How well do first-principles methods describe (ClOF2)(AsF6) (Pna21)?

Volume: calculated: r2SCAN+rVV10 13.23 Å³/atom | lab: 14.09 Å³/atom (100 K, diffraction)